Crystal; Space group; Case; Method; Remark; Result; measured
trigonal MnAgNaTe2; P3m1; Te-site Bi (Bi_Te) (next to 1 Ag and 3 Mn), site fraction 1/12; TASK; not the ground state; "cell spin magnetic moment 29 Bohr magnetons; max. atomic spin moment ms 4.535 Bohr magnetons"; -
cubic gadolinium zirconate (Gd2Zr2O7); Fd-3m; O-site Cl (Cl_O) (next to 4 Gd), site fraction 1/28; HSE; -; "calculated maximum gap around the Fermi energy 4.949 eV; calculated highest occupied to lowest unoccupied eigenvalue gap 0.000 eV"; -
InP; P42/mnm; (100) surface, 10.8 Å film; GGA-PBEsol; -; VBM depth below vacuum 5.27 eV; InP (F-43m): ionisation energy 5.65 eV ((100) face, cleaned and annealed surface, UV photoemission)
Zr4RhCo; I422; Hf substituting for Zr, 1 in 16; GGA-PBEsol; -; DOS within ~0.4 eV of EF 1.239 states/eV per atom; -
cubic MoMgBa2O6; Fm-3m; -; MS0; -; "calculated maximum gap around the Fermi energy 2.470 eV; calculated highest occupied to lowest unoccupied eigenvalue gap 2.470 eV"; band gap 2.7 eV (powder, diffuse reflectance)
tetragonal SnPd5Se; P4/mmm; neutral Se-on-Pd antisite (Se_Pd) (12-fold site), supercell size: 28 atoms; r²SCAN; -; "mean radial displacement of the defect's first coordination shell (positive outward) 0.035 Å; largest atomic shift in the host crystal 0.119 Å"; -
Sc3CoAu2; P4/mmm; Zr substituting for Sc (13-fold site), 1 in 12; r²SCAN; -; "DOS within ~0.4 eV of EF 0.597 states/eV per atom; near-EF spin polarization 9.46 %; max. atomic spin moment ms 1.467 Bohr magnetons"; -
K3H2F; Immm; O substituting for F, 1 in 5; PBEsol+D3(BJ); doubtful: it includes the strain energy of another functional's geometry; ΔE_sub 4.25 eV; -
orthorhombic Li5PS4Cl2; Amm2; S-site Bi (Bi_S) (4-fold site), doped with 6.25% bismuth; GGA-PBEsol; doubtful; cell spin magnetic moment 1 Bohr magnetons; -
tetragonal MgLa2CBi; P4/mmm; neutral C-on-Bi antisite (C_Bi), vs. pure elements, 40 atoms/cell; MACE-MPA-0 (machine-learned potential); -; formation enthalpy 4.36 eV; -
cubic GaAuBa; P2_13; -; r²SCAN+SOC; -; DOS within ~0.4 eV of EF 0.370 states/eV per atom; -
Ca2PdAl3; R-3m; In substituting for Al, 1 in 12; BEEF-vdW; doubtful: it includes the strain energy of another functional's geometry; ΔE_sub 0.24 eV; -